Compound & Symmetry & System & Method & Remark & Result & experiment \\
\hline
cubic SrAl$_5$ & F$\bar{4}$3m, No. 216 & on the lattice of SrMg5 & r²SCAN & doubtful & density of states within about 0.2 eV of the Fermi level 0.557 states/eV per atom & - \\
trigonal AlB$_2$P$_3$ & P3m1, No. 156 & - & HSE06 & - & theoretical band gap 0.82 eV & - \\
MoTa2W3 & P4/mmm & - & AM05 & - & density of states within about 0.2 eV of the Fermi level 0.425 states/eV per atom & - \\
monoclinic SrBaO$_4$ & C2/m, No. 12 & - & PBEsol & without LO-TO splitting & highest zone-center phonon frequency 921 cm-1 & - \\
tetragonal Mg$_6$ZnO$_7$ & I4/mmm, No. 139 & - & PBEsol & - & formation energy -2.62 eV/atom & - \\
cubic Ni$_3$Ag & Pm$\bar{3}$m, No. 221 & on the lattice of Ni3In & rVV10 & without LO-TO splitting & highest zone-center phonon frequency 229 cm-1 & - \\
orthorhombic TaW$_3$ & Immm, No. 71 & +2% biaxial strain in the (001) plane & r²SCAN & without LO-TO splitting & highest zone-center phonon frequency 210 cm-1 & - \\
MgAgAs-type TiPtGe & - & - & PBEsol+DMFT & - & largest lasting moment of a d shell in the paramagnet 0.000 μB; largest instantaneous moment of a d shell 1.573 μB & - \\
orthorhombic Ge$_2$N$_2$O & Cmc2$_1$, No. 36 & +1.6% biaxial strain in the (001) plane & r²SCAN & without LO-TO splitting & highest zone-center phonon frequency 903 cm-1 & - \\
monoclinic Pb$_5$Se$_4$Te & C2/m, No. 12 & - & GFN1-xTB (tight binding) & - & shear modulus (Hill average) 48.73 GPa; Young's modulus (Hill average) 125.0 GPa; Poisson's ratio (Hill average) 0.282; longitudinal speed of sound in a polycrystal 4.181 km/s; transverse speed of sound in a polycrystal 2.302 km/s; elastic Debye temperature 255.5 K & - \\
tetragonal HfTiSi & P4/nmm, No. 129 & +2.4% uniaxial strain along [110], other dimensions held & HISS & - & theoretical band gap 0.00 eV & - \\
CoCuAl & P4/nmm & - & SCAN & - & density of states within about 0.2 eV of the Fermi level 0.399 states/eV per atom; spin polarisation near the Fermi level -27.74 %; largest spin moment on one atom 1.539 μB & - \\
trigonal AgGeBi & P3m1, No. 156 & on the lattice of AuGeBi & r²SCAN & without LO-TO splitting & highest zone-center phonon frequency 134 cm-1 & - \\
monoclinic MoTeS$_4$ & P2/m, No. 10 & +2% biaxial strain in the (100) plane & optB88-vdW & - & net magnetic moment 0.33 μB/atom & - \\
trigonal Sc$_3$Ni$_2$Pt & P$\bar{3}$m1, No. 164 & - & PET-OMAD-S (machine-learned potential) & - & bulk modulus 120 GPa & - \\
tetragonal AgAlSnS$_4$ & I$\bar{4}$, No. 82 & +1.6% biaxial strain in the (001) plane & HSE06 & - & theoretical band gap 2.71 eV & - \\
rhombohedral WAg$_5$ & R32, No. 155 & - & EAM (force field) & without LO-TO splitting & highest zone-center phonon frequency 174 cm-1 & - \\
tetragonal RbIn$_2$ClBr$_2$ & I4/mmm, No. 139 & on the lattice of KIn2ClBr2 & r²SCAN & - & mean electronic relative permittivity 4.640; long-wavelength refractive index (mean over directions) 2.154 & - \\
polar orthorhombic hafnia & Pca2$_1$, No. 29 & -2% uniaxial strain along [010] & PBEsol & without LO-TO splitting & highest zone-center phonon frequency 752 cm-1 & unstrained HfO2 (P21/c): highest zone-centre phonon = 773 cm⁻¹ (Raman scattering) \\
rhombohedral InGa$_2$BSb$_4$ & R3m, No. 160 & - & r2SCAN+rVV10 & - & density of states within about 0.2 eV of the Fermi level 0.060 states/eV per atom & - \\
CuSiAsS & R3m & - & HSE06 & without LO-TO splitting & highest zone-center phonon frequency 579 cm-1 & - \\
orthorhombic YCoAl$_2$ & Cmcm, No. 63 & - & vdW-DF-cx & doubtful: it includes the strain energy of another functional's geometry & formation energy -0.55 eV/atom & - \\
CsSrTlCl6 & P312 & - & PBEsol+D3(BJ) & doubtful: it includes the strain energy of another functional's geometry & formation energy -1.72 eV/atom & - \\
trigonal Si$_5$C & P3m1, No. 156 & at 6 GPa & GFN1-xTB (tight binding) & - & volume 17.3 Å³/atom & - \\